Simulation summary

La2ScAlO6 [R-3] was studied in PBEsol, where its calculated energy band gap equals 4.39 eV. Measurements on BiCu3S3 (P212121) find a band gap of 1.2 eV (indirect, approximate, optical absorption). Within PBEsol, BiCu3S3 [R-3] is found to have a calculated energy band gap of 0.60 eV. Within LDA, HfTaNb2N4 [Pmm2] is found to have a calculated energy band gap of 0.00 eV. SrReO3 [P63mc] was studied in vdW-DF-C09, where its calculated energy band gap equals 0.00 eV. Within rev-vdW-DF2, SnSi5C4Ge2 [P3m1] ((10-10) in-plane biaxial strain of +1.5%) is found to have a calculated energy band gap of 0.00 eV. Within PBE, Au2O3I [R-3m] is found to have a calculated energy band gap of 0.00 eV. FeCoPtNi [Pmmm] (uniaxially strained by +2% along [010]) was studied in PBEsol, where its calculated energy band gap equals 0.00 eV. Within vdW-DF, NbPF [Cmmm] (uniaxially strained by -3.6% along [010]) is found to have a calculated energy band gap of 0.00 eV. A two-dimensional (2D) nanosheet of GeSnSe4 was studied in HSE06, where its calculated energy band gap equals 0.90 eV. Within LDA (VWN), PdZnAl6 [Pmmm] (-3% uniaxial strain along [100]) is found to have a calculated energy band gap of 0.00 eV. Mg2SO [P4/mmm] (+1% biaxial strain parallel to (001), zero out-of-plane strain) was studied in PBE, where its calculated energy band gap equals 2.94 eV. Within RPBE, SnGeSiSe6 [Cc] is found to have a calculated energy band gap of 1.32 eV. ZnHfO3 [Cm] was studied in r2SCAN, where its calculated energy band gap equals 3.31 eV. Within HSE06, GeHf2O6 [C222] ((100) in-plane biaxial strain of -2%) is found to have a calculated energy band gap of 5.86 eV. BaSrHfPbO6 [Pmm2] (cell parameters taken from BaSrHfTiO6) was studied in HSE06, where its calculated energy band gap equals 3.91 eV. Fe6GaSn [P-6m2] (collinear AFM, moments changing sign from one (0001) plane to the next) was studied in PBE, where its calculated energy band gap equals 0.00 eV. Within rev-vdW-DF2, Bi2O2Te [R3m] is found to have a calculated energy band gap of 0.20 eV. Within rev-vdW-DF2, Ga3B3N5P [P3m1] (cell parameters taken from Ga3B3N5As) is found to have a calculated energy band gap of 0.30 eV. Within r2SCAN, a two-dimensional (2D) nanosheet of MoReSe4 (+1% equibiaxial in-plane strain) is found to have a calculated energy band gap of 0.00 eV. Within PBE0, Sn3Ge3Si2 [Pmm2] (uniaxially strained by -1% along [010]) is found to have a calculated energy band gap of 0.00 eV. Cs2HgTiF6 [Fm-3m] (at 3 GPa) was studied in PBE, where its calculated energy band gap equals 1.67 eV. In experiments on ZrO2 (P21/c), the band gap is 5.3 eV. Within PBE0, anatase-type ZrO2 [I4_1/amd] is found to have a calculated energy band gap of 6.27 eV. As measured, unstrained ScN (Fm-3m) has a band gap of 0.9 eV. rock-salt ScN [Fm-3m] (+3.38% shear strain between [110] and [001]) was studied in PBE, where its calculated energy band gap equals 0.00 eV. GeSi2 [P-3m1] ((0001) in-plane biaxial strain of -1.2%) was studied in vdW-DF-C09, where its calculated energy band gap equals 0.26 eV.